First-principles data

When 2H-tungsten disulphide [P6_3/mmc] (uniaxial strain ∥ [11-20]: -2.25%) is calculated with r2SCAN+D3(BJ), the lattice constant a is 3.161 angstrom, the length of lattice vector c is 12.45 angstrom, the density is 7.751 g/cm^3, the mean NN distance is 2.392 angstrom, the shortest S–X distance (X in the first shell) is 2.392 angstrom and the longest S–neighbour distance in the first coordination sphere is 2.411 angstrom. In the lab, unstrained WS2 (hexagonal, P63/mmc) shows a density of 7.5 g/cm³ (298 K). In the lab, unstrained WS2 (tungstenite, P63/mmc) shows a = 3.18 Å. We ran PBE on hexagonal Nb3YC3 [P-6m2] and found that its lattice constant a is 3.476 angstrom, its length of lattice vector c is 10.90 angstrom, its density is 5.876 g/cm^3, its mean NN distance is 2.132 angstrom, its shortest Nb–X distance (X in the first shell) is 2.007 angstrom and its longest Nb–neighbour distance in the first coordination sphere is 2.362 angstrom. When Ga2TeSe [P3m1] (+1.6% biaxial strain in the (0001) plane) is calculated with PBEsol+D3, the strain energy is 3.834 meV/atom and the direction-averaged in-plane stress σip (positive for tension) is 1.347 GPa. When monoclinic Nb3Ta3Br16 [Cm] ((001) in-plane biaxial strain of +0.5%) is calculated with PBE+D3(BJ), the lattice constant a is 12.27 angstrom, the b is 7.079 angstrom, the length of lattice vector c is 13.50 angstrom, the density is 6.245 g/cm^3, the mean NN distance is 2.618 angstrom and the shortest Nb–X distance (X in the first shell) is 2.568 angstrom. When Mo2SeTe3 [P3m1] (+1.5% biaxial strain in the (0001) plane, other dimensions held) is calculated with rev-vdW-DF2, the calculated lowest direct bandgap is 0.725 eV. When beta-bismuth monoiodide (+3.6% biaxial strain parallel to (100), zero out-of-plane strain) is calculated with PBE+D3(BJ), the CBM effective mass is 0.14 mₑ. Measurements on BiI (C2/m) find an electron mass of 0.15 m_e (2.6e+18 carriers per cm³, in the basal plane, Shubnikov-de Haas cyclotron mass). We ran MACE-MPA-0 (machine-learned potential) on Ba2SnPbO6 [P4/mmm] (remark: without LO-TO splitting) and found that its top zone-centre optical mode is 608 1/cm. We ran rev-vdW-DF2 on orthorhombic GaB3N4 [Imm2] (P = 3 GPa) and found that its calculated band gap is 1.10 eV. We ran MACE-MPA-0+D3(BJ) (machine-learned potential) on rhombohedral Zn4MgTe5 [R3m] and found that its arithmetic mean of the Voigt and Reuss shear moduli is 17.62 GPa, its polycrystalline Young's modulus (Hill) is 47.30 GPa, its elastic stiffness c11 is 79.32 GPa, its elastic stiffness c12 is 37.36 GPa, its elastic stiffness c13 is 32.23 GPa and its elastic stiffness c33 is 87.44 GPa. We ran PBEsol on aluminum antimonide (+2.4% biaxial strain parallel to (111), zero out-of-plane strain) (remark: without LO-TO splitting) and found that its top zone-centre optical mode is 300 1/cm. When unstrained AlSb (F-43m) is measured, the highest zone-centre phonon is 319 cm⁻¹ (infrared reststrahlen reflectivity). We ran LDA on a freestanding sheet of W2S3Se (uniaxial strain εxx = +0.5%, x ∥ shortest lattice vector) (remark: doubtful) and found that its E_vac − E_CBM is 3.78 eV. We ran GLLB-SC on a freestanding sheet of SnGeSSe (uniaxial strain εxx = +2%, x ∥ shortest lattice vector) and found that its calculated band gap is 1.73 eV.